Simulation summary

Crystal	Symmetry	Case	Method	Calculated band gap [eV]	experiment
rhombohedral La2YAlO6	#148	on the lattice of La2ScAlO6	HSE06	6.5	-
Zn6S5Se	P3m1	+0.75% biaxial strain in the (0001) plane	HSE06@PBE	2.7	-
monoclinic AlVAs2I2	#8	-	SCAN	0.0	-
Ba2HfZrO6	P4/mmm	-0.5% uniaxial strain along [110]	TPSS	3.5	-
fluorite-type LaH2	Fm-3m	-	PBEsol+SOC	0.0	band gap = 0 eV (metallic, no gap)
CdI2-type HfS2	-	+0.8% biaxial strain in the (0001) plane	GW (G₀W₀@LDA)	1.9	unstrained HfS2 (1T octahedral layered, P-3m1): band gap = 1.96 eV
monoclinic B2NP	#8	-	GFN1-xTB (tight binding)	0.7	-
cubic CuNb	#221	-	PBEsol	0.0	-
orthorhombic Bi2SiO5	#36	+1.2% shear strain between [001] and [100]	PBE	2.7	-
monoclinic ordered Ge0.4Si0.6	#8	-	LDA	0.4	-
zinc-blende AlAs	#216	-3% biaxial strain in the (001) plane	GW (G₀W₀@LDA)	1.7	unstrained AlAs (cubic, F-43m): band gap = 2.16 eV (indirect)
monoclinic PdNi3GeSi3	#6	+2% uniaxial strain along [010], other dimensions held	PBE	0.0	-
orthorhombic K2SnWF12	#65	-	PBE0@PBE	5.4	-
orthorhombic Al3P2As	#44	+1.6% biaxial strain in the (001) plane	HSE06@PBE	2.0	-
tetragonal ZnF2	-	-	PBE	3.5	band gap = 7.0 eV
orthorhombic Zr2VRu3Si3	#38	-1% biaxial strain in the (001) plane	PBE	0.0	-
monoclinic ordered GeS0.375Se0.625	#10	-	revPBE	0.0	-
monoclinic Ni3Cu3Sn2	#6	-1% uniaxial strain along [100]	PBE	0.0	-
orthorhombic ordered Hf0.25Zr0.75S2	#47	-	PW91	0.0	-
Ca3NSb	Pm-3m	-	GW (G₀W₀@PBE)	1.1	-
rhombohedral KLuS2	#166	at 1 GPa	r2SCAN	2.7	KLuS2 (R-3m): optical gap = 4.03 eV (at room temperature, by photoluminescence excitation, on Eu-doped single-crystalline platelets)
tetragonal NaSnClBr2	#123	-	HSE06@PBE	0.9	-
tetragonal AlBN2	#115	+2% biaxial strain in the (100) plane, other dimensions held	GW (G₀W₀@PBE)	4.3	-
cubic LiLaSn2O6	#225	-	PBE	1.4	-
scheelite-type ZrGeO4	-	+2.4% biaxial strain in the (110) plane, other dimensions held	PBEsol	3.6	-
rhombohedral ordered Ge1.5Si1.5N4	#166	+1.5% biaxial strain in the (0001) plane, other dimensions held	PBE	2.4	-
monoclinic Ti3PtGe4	#6	-	WC	0.0	-
orthorhombic LaTiNO2	#24	-	SCAN	1.6	-
GaS	-	free-standing 2D crystal, on the lattice of GaSe	HSE03	2.0	-
rhombohedral RuCo3	#166	-3% biaxial strain in the (0001) plane, other dimensions held	optB88-vdW	0.0	-
monoclinic Ge4Si5C5	#8	-3.6% uniaxial strain along [100], other dimensions held	r2SCAN	0.0	-
cubic Co2InGe	#225	-	r2SCAN	0.0	-